Simulation summary

MnAu₂GeSe₄ (I4̄2m) / hybrid DFT (HSE06) / average volume per atom 25.4 Å^3/atom
Ni₃Pt₄W₂ (C2/m), +1.2% axial strain in the [100] direction / DFT (r2SCAN) / cell length a 8.715 Å / cell parameter along the b axis 3.762 Å / unit cell dimension c 7.995 Å / theoretical density 17.77 g/cc / mean nearest-neighbour distance 2.602 Å / d_min(Pt–first shell) 2.588 Å
Al₇N₃P₃As (Imm2) / DFT-LDA (remark: doubtful: the gap is so narrow that the bands may be crossed or inverted) / theoretical bandgap energy 0.14 eV
HfLi₂F₆ (P312) / DFT (r2SCAN) / theoretical lowest direct band-gap energy E_dir 8.083 eV
AlHg₂CuSe₄ (Cm), +1% axial strain in the [001] direction / WC / average volume per atom 24.4 Å^3/atom
ordered Sn₀.₂₅Ge₀.₇₅Te (Pmmm) / DFT (PBEsol) / average volume per atom 27.1 Å^3/atom
Sn₂Mn₂Lu (I4/mmm) / DFT (PBEsol) (remark: not the ground state) / density of states N(E) averaged over approximately EF ± 0.2 eV 1.019 states/eV per atom / largest atomic spin magnetic moment 3.007 μB
NiFe8Pt3 (P2/m) / PET-OMat-S (machine-learned potential) / frequency of the lowest Γ-point optical mode (negative values denote imaginary frequencies) 66.14 cm^-1
Al₄InSb₂As₃ (I4̄m2) / DFT (PBEsol) (remark: without LO-TO splitting) / highest-frequency Γ mode without LO–TO splitting 354 cm^-1
Se (C2/m) / HSE06+D3(BJ) / average volume per atom 24.9 Å^3/atom [experiment: Se (P21/c): volume 29.25 Å³/atom (150 K, diffraction)]
Cd₃Be₂SSe₄ (I4̄m2), (001) in-plane biaxial strain of -3% / DFT (PBEsol) / average volume per atom 21.9 Å^3/atom
hexagonal WC (P-6m2), -2.4% uniaxial strain along [1-100] / MN15-L / theoretical bandgap energy 0.00 eV [experiment: unstrained WC (P-6m2): band gap 0 eV (a metal, no gap)]